Calculated properties

## IrF3 (10-10) (R-3c), atoms: as cut
r2SCAN+rVV10 results
IE (semilocal DFT): 6.09 eV
electron affinity (semilocal DFT): 4.37 eV

## ZrSn2O6 (P-31m)
hybrid DFT (HSE06) results
calculated smallest direct gap: 5.02 eV
calculated band-gap energy (incl. SOC): 5.02 eV

## Ag4Ta7VF48 (P1)
r2SCAN+D4 results
volume per atom: 14.3 Å³/atom

## BaAg2SiS4 (I222)
DD-r2SCANH with spin-orbit coupling results
calculated E_gap: 2.46 eV
measured: BaAg2SiS4 (I-42m): band gap 2.2 eV (powder, diffuse reflectance)

## Mg16Co15Ge16As (I-42m)
DFT (r2SCAN) results
volume per atom: 15.5 Å³/atom

## B15AsSe16 (Cm)
r2SCAN+D4 results
calculated E_gap: 1.00 eV

## ZnC2O4 (P21/c)
r2SCAN+rVV10 results
E_form: -1.37 eV atom⁻¹
measured: formation enthalpy -984.7 kJ/mol, or -1.458 eV/atom (powder)

## K2EuWO4(PO4) (Ibca)
r2SCAN, at 300 K with vibrations results
r2SCAN volume at 300 K including vibrational effects: 16.63 Å³/atom
measured: volume 16.31 Å³/atom (293 K, diffraction)

## double perovskite NiMnSc2O6, start: r²SCAN
spin-polarised G0W0@r2SCAN (with PBEsol+U's spin-orbit coupling added) results
QP gap Eg (G0W0/r2SCAN, with spin-orbit interaction): 2.84 eV
CBM exchange splitting Δex (G₀W₀/r²SCAN + SOC): 0.00 eV
spin-orbit-corrected offset of the lowest empty d level above EC in single-shot GW starting from r2SCAN: 0.00 eV

## KNaSi2O5 (P21/c)
DFT (r2SCAN) results
D_calc: 2.70 g/cc
E_compound − E_competing phases: -7 meV per atom
energy of cohesion: 5.57 eV atom⁻¹

## Ca3MoO6 (P21/c)
r2SCAN+rVV10 results
E_form: -3.00 eV atom⁻¹

## Pb2HfTiO6 (I4mm)
DFT (r2SCAN) results
volume per atom: 13.4 Å³/atom

## AgMgGaTe3 (Cc)
r2SCAN+rVV10 results
D_calc: 5.18 g/cc
E_compound − E_competing phases: 24 meV per atom
energy of cohesion: 3.11 eV atom⁻¹

## GeS3 (P21/m)
G0W0@r2SCAN results
one-shot GW band gap: 1.47 eV
measured: GeS3 (amorphous): optical gap 2.73 eV

## La2GaGe2 (C2/m)
r2SCAN+rVV10 results
bulk modulus B: 68 GPa

## YNiAl4 (010) (Cmcm), slab: large
the study of adsorption in BEEF-vdW (on RPBE's structures) results
BEEF-vdW ensemble uncertainty in the Cl adsorption energy: 0.30 eV